Q: What does r²SCAN give for MgPdAg₁₄ (space group Amm2)?
A: The worst-axis resistivity scaling figure of merit ρ_0 × λ is 15.1 ×10⁻¹⁶ Ω m².

Q: What does r²SCAN give for Ti₂N₂S (space group P6₃/mmc)?
A: The real permittivity ε′ at 633 nm is 19 and the imaginary part of the dielectric function at 633 nm is 7.7.

Q: What does r²SCAN give for LiCe₂In₃ (space group P6₃/mmc)?
A: The cell volume per atom is 25.3 A^3/atom.

Task: estimate the r2SCAN+rVV10 result for K2NaCaCl5 (space group Cmc21).
Answer: calculated electronic band gap 5.63 eV

Task: estimate the r²SCAN result for TaNi₇Pt₄ (space group P-1).
Answer: 5d-projected local density of states at the Fermi level per eV per tantalum atom 0.42, 3d-projected local density of states at the Fermi level per eV per nickel atom 0.98 and 5d-projected local density of states at the Fermi level per eV per platinum atom 0.46

Task: estimate the r²SCAN result for Tl2PuF6 (space group P42/mnm).
Answer: abs(m_spin) on Pu (SOC) 3.35 μB and total spin moment (SOC included) 3.84 μB per formula unit

Task: estimate the r²SCAN result for Fe₂NiPt (space group I4/mmm).
Answer: magnetisation μ_0M 1.64 T and spin polarization P at the Fermi energy -54 %
Experimentally, Fe2NiPt (L1_0, P4/mmm) has a saturation magnetisation of 1.66 T (film on MgO, nominal 25 at.% Ni, SQUID magnetometry).

Task: estimate the r2SCAN+rVV10 result for C₂H₃CdCl₂N₃S (space group P2₁/c).
Answer: incompressibility 20 GPa

Task: estimate the r2SCAN shifted to the HSE06 gap result for SrPd(SO₄)₂ (space group R-3).
Answer: ordinary refractive index at 589 nm 1.81 and index of refraction for c-polarized light (589 nm) 1.80

Task: estimate the r²SCAN result for TiTaCAs (space group P6₃mc).
Answer: imaginary part of the interband dielectric function at 0.5 eV 62, imaginary part of the interband dielectric function at 0.75 eV 48, imaginary part of the interband dielectric function at 1 eV 39, imaginary part of the interband dielectric function at 1.25 eV 31, imaginary part of the interband dielectric function at 1.5 eV 27 and imaginary part of the interband dielectric function at 2 eV 18

Q: What does r2SCAN+rVV10 give for CuC₂O₄·3H₂O (space group Pcca)?
A: The cell volume per atom is 9.6 A^3/atom.
When it is measured, the volume is 10.57 Å³/atom (294 K, diffraction).

Task: estimate the r2SCAN + SOC result for CoRu₇ (space group P-6m2).
Answer: m_L(Co) with spins along the a direction 0.058 μB and orbital contribution to the Co magnetic moment with spins oriented along the c axis 0.064 μB